Formula & Space group & System & experimental value & Theory & Result \\
\hline
CuO$_2$Pt & #12 & - & - & r2SCAN meta-GGA & largest atomic magnetic moment 0.34 μB; magnetisation μ$_{0M}$ 0.00 T; spin polarization ratio at the Fermi energy (absolute value) 0.0 %; E(lowest non-FM order) − E(FM) -44.9 meV per magnetic atom \\
BrNbO$_2$ & #62 & - & - & r2SCAN+rVV10 & net magnetization 0.00 μB per atom \\
chalcopyrite AgInTe$_2$ & - & - & density = 6.12 g/cm³ (chalcopyrite, X-ray), cohesive energy = 2.68 eV per atom (heat of atomization) & r2SCAN+rVV10 & density 5.93 g/cm^3; energy above the convex hull of competing phases -20 meV atom⁻¹; cohesive energy per atom 3.03 eV atom⁻¹ \\
BCN & #156 & - & - & HSE06 hybrid DFT & calculated minimum direct band gap 7.55 eV \\
In$_2$O$_7$P$_2$ & #14 & - & - & r2SCAN meta-GGA & E$_{form}$ -2.13 eV atom⁻¹ \\
AuCs$_2$F & #166 & - & - & r2SCAN+rVV10 & net magnetization 0.00 μB per atom \\
Cs$_2$N$_{12}$Zn & #121 & - & - & r2SCAN meta-GGA & E$_{form}$ 0.08 eV atom⁻¹ \\
As$_9$Sr$_{10}$ & #166 & - & - & r2SCAN+rVV10 & cell volume per atom 31.5 A^3/atom \\
SmSbO4 & P21/c & - & - & r2SCAN meta-GGA & E$_{form}$ -2.59 eV atom⁻¹ \\
Fe$_8$LiZr$_3$ & #115 & - & - & r2SCAN meta-GGA & largest atomic magnetic moment 2.51 μB; magnetisation μ$_{0M}$ 0.98 T; spin polarization ratio at the Fermi energy (absolute value) 49 %; E(lowest non-FM order) − E(FM) 99 meV per magnetic atom \\
AlNaO$_7$P$_2$ & #14 & - & volume = 10.93 Å³/atom (diffraction) & r2SCAN+rVV10 & cell volume per atom 11.5 A^3/atom \\
ordered NaGa$_{0.5}$Al$_{0.5}$Si & #187 & - & - & r2SCAN+rVV10 & net magnetization 0.00 μB per atom \\
BrCl$_2$K & #61 & - & - & r2SCAN+rVV10 & incompressibility 14 GPa \\
AlN$_2$P & #9 & temperature: 300, bands: hse06, carriers: holes, doping: 19 & - & AMSET (r2SCAN's bands fitted to HSE06's, with spin-orbit coupling) & p-type Seebeck coefficient S (10¹⁹ cm⁻³, 300 K, AMSET) 257 μV/K; maximum p-type power factor at room temperature from AMSET 7.0 μW/(cm K²); dimensionless figure of merit at room temperature, optimized over hole concentration, for an assumed phonon thermal conductivity 0.19 \\
NaPbSb & #186 & - & - & r2SCAN+rVV10 & density 5.75 g/cm^3; energy above the convex hull of competing phases 61 meV atom⁻¹; cohesive energy per atom 2.58 eV atom⁻¹; density of states at the Fermi level 0.13 per eV per atom \\
KO$_6$Te$_2$ & #12 & - & - & G0W0@r2SCAN (with r2SCAN's spin-orbit coupling added) & calculated G0W0+SOC direct band gap 3.29 eV; calculated energy of the minimum direct gap above E$_g$ in G₀W₀ with SO coupling 0.23 eV \\